Calculated properties

formula & symmetry & case & measured & method & result \\
\hline
Al$_{3}$PSe$_{3}$ & Cm, no. 8 & - & - & DD-RSH-CAM with spin-orbit coupling & calculated E$_{gap}$ 2.36 eV \\
Ir$_{2}$MnAl & P4/mmm, no. 123 & double counting: fixed, kelvin: 600 & - & PBEsol+DMFT at 600 K with a fixed double counting & magnetic-ion contribution to the states at the poorer edge of the DMFT gap (0 if there is no gap or a wide band sets it) 0.0 % \\
YFe$_{2}$S$_{2}$ & P$\bar{3}$m1, no. 164 & - & - & r2SCAN meta-GGA & cell volume per atom 16.3 A^3/atom \\
ruthenium tetraphosphide (RuP$_{4}$) & C2/c, no. 15 & - & RuP4 (r, CdP4 type, P21/c): band gap 0.38 eV (powder, 300 to 500 K, thermal gap, twice the resistivity activation energy, resistivity vs temperature) & DFT (PBE) & calculated E$_{gap}$ 0.98 eV \\
Na4AgBr5 & R-3m & - & - & optB86b-vdW & ΔE$_{f}$ -1.36 eV/atom \\
Co$_{3}$O$_{2}$(BO$_{3}$) & P2/m, no. 10 & - & - & r²SCAN+U & density ρ 5.35 g/cc; formation energy with respect to competing phases 32 meV/atom \\
magnesium thioaluminate (MgAl$_{2}$S$_{4}$) & I$\bar{4}$2d, no. 122 & - & - & r2SCAN meta-GGA & density ρ 2.05 g/cc; formation energy with respect to competing phases 365 meV/atom; cohesive energy per atom 3.99 eV/atom \\
Rb$_{2}$CaH$_{4}$ & I4/mmm, no. 139 & compare: mixture & volume 21.43 Å³/atom (diffraction) & DFT (PBE) & equilibrium volume V$_{0}$ (GGA-PBE) 21.56 A^3/atom; PBE formation energy -0.324 eV/atom \\
HfMoI$_{2}$Br$_{5}$ & P2/c, no. 13 & - & - & r²SCAN+U+rVV10 & ΔE$_{f}$ -1.11 eV/atom \\
Ba$_{5}$(S$_{3}$)(HF$_{2}$)$_{2}$F$_{6}$ & P1, no. 1 & - & - & r²SCAN+rVV10 & magnetization M 0.00 Bohr magnetons per atom \\
Ba$_{2}$MnFeO$_{5}$ & Pma2, no. 28 & - & - & r2SCAN meta-GGA & spin polarisation of the current along its most favourable direction 0.0 %; max. AM spin splitting 0.00 eV; average AM spin splitting 0.000 eV; E(lowest non-altermagnetic order) − E(lowest altermagnetic order) -5.9 meV per magnetic atom \\
NaRh6SiP3 & P-6m2 & - & - & r2SCAN meta-GGA & density ρ 8.28 g/cc; cohesive energy per atom 5.23 eV/atom; total DOS at the Fermi energy 0.40 per eV per atom \\
Fe3GaTe2 & P63/mmc & - & - & DFT (PBE) & cell volume per atom 20.6 A^3/atom \\
PtIBr & Cm, no. 8 & - & - & r²SCAN+rVV10 & ΔE$_{f}$ -0.16 eV/atom \\
LiEuS2 & R-3m & - & - & r2SCAN meta-GGA & cell volume per atom 21.4 A^3/atom \\
Y$_{3}$Cu$_{3}$As$_{4}$ & R$\bar{3}$m, no. 166 & - & - & r²SCAN+rVV10 & ΔE$_{f}$ -1.08 eV/atom \\
LiBO2 & R32 & - & LiBO2 (P21/c): formation enthalpy -1022 kJ/mol (at 298 K) & r2SCAN meta-GGA & ΔE$_{f}$ -2.46 eV/atom \\
WMoO6 & P1 & no spin & - & r2SCAN meta-GGA & density ρ 5.79 g/cc; cohesive energy per atom 6.00 eV/atom \\
Li$_{5}$CuO$_{3}$ & Cccm, no. 66 & - & - & r2SCAN meta-GGA & magnetization M 0.00 Bohr magnetons per atom \\
Ce$_{2}$TiO$_{6}$ & Ccce, no. 68 & - & - & r2SCAN meta-GGA & cell volume per atom 12.6 A^3/atom \\
CsKCo$_{2}$O$_{4}$ & P1, no. 1 & - & - & r2SCAN meta-GGA & calculated minimum direct band gap 0.63 eV \\
WO2Cl2 & Fmm2 & - & WO2Cl2 (orthorhombic): density 4.67 g/cm³ (298 K) & r2SCAN meta-GGA & density ρ 4.40 g/cc; formation energy with respect to competing phases -27 meV/atom; cohesive energy per atom 5.04 eV/atom \\
CaRuF$_{5}$ & C2/c, no. 15 & - & - & DFT (PBE) & ΔE$_{f}$ -2.56 eV/atom \\
HfCO$_{4}$ & I4$_{1}$/amd, no. 141 & - & - & DFT (PBE) & magnetization M 0.00 Bohr magnetons per atom \\
RbPbLu4Te4 & R-3m & - & - & r2SCAN meta-GGA & modulus of elasticity in shear 27 GPa; Young's modulus E 68 GPa \\
P2Te3 & Cm & - & - & r²SCAN+D4 & exfoliation energy per unit area 13.0 meV Å⁻² \\
α-molybdic oxide & - & compare: structure & volume 12.68 Å³/atom (diffraction), formation enthalpy -180 kcal/mol, or -1.95 eV/atom & DFT-LDA & V$_{LDA}$ 11.98 A^3/atom; E$_{f}$ (LDA) -2.182 eV/atom \\
CaTiVO$_{5}$ & Pmn2$_{1}$, no. 31 & - & - & r2SCAN meta-GGA & density ρ 3.60 g/cc; formation energy with respect to competing phases 7 meV/atom; cohesive energy per atom 6.36 eV/atom \\
CsFeO$_{2}$ & Cmce, no. 64 & - & - & r²SCAN+U & density ρ 4.63 g/cc \\
dirubidium oxide (Rb$_{2}$O) & P$\bar{6}$, no. 174 & - & - & an optimally tuned hybrid (PBE-based) & tuned short-range Fock exchange fraction α 22.7 %; second central moment of the Wannier function used in the tuning procedure 1.66 Å² \\
EuSiF6 & P42/mcm & - & - & r2SCAN meta-GGA & ΔE$_{f}$ -3.72 eV/atom \\
Pb2Cl3F & C2 & - & - & HSE06 hybrid DFT & cell volume per atom 28.0 A^3/atom \\